Simulation summary

[LDA+U] IrAlLi₂O₄ (P2/m, no. 10): theoretical band gap Eg = 1.34 eV
[HSE] Al₄Fe₃MnY₂C₂ (Fmmm, no. 69): theoretical band gap Eg = 0.00 eV
[r²SCAN] CdSbO₂F (P2₁/m, no. 11), +1% biaxial strain in the (100) plane: theoretical band gap Eg = 2.54 eV
[GGA-PBEsol] HfPd2Si2 (I4/mmm): theoretical band gap Eg = 0.00 eV
[r²SCAN] cubic antiperovskite Ca3GeO (Pm-3m), at 8 GPa (remark: doubtful: the gap is so narrow that the bands may be crossed or inverted): theoretical band gap Eg = 0.08 eV; vs expt.: Ca3GeO (Imma) at ambient pressure: band gap 0.8 eV (powder, diffuse reflectance)
[HSEsol] Cu₂CaSiS₄ (I-42m, no. 121): theoretical band gap Eg = 2.93 eV
[HISS+SOC] TlZnCsF₄ (I4mm, no. 107), +2% uniaxial strain along [001]: theoretical band gap Eg = 5.74 eV
[B3PW91] Zn₃Mg₂S₅ (I4/mmm, no. 139): theoretical band gap Eg = 1.53 eV
[HSE] AlScN₂ (Pmc2₁, no. 26): theoretical band gap Eg = 2.91 eV
[optPBE-vdW] Hf₂N (dihafnium nitride) (R-3m, no. 166): theoretical band gap Eg = 0.00 eV
[DD-r2SCANH] GaTaSeCl₄ (C2, no. 5): theoretical band gap Eg = 3.39 eV
[GGA-PBEsol] CrTi₂N (R-3m, no. 166): theoretical band gap Eg = 0.00 eV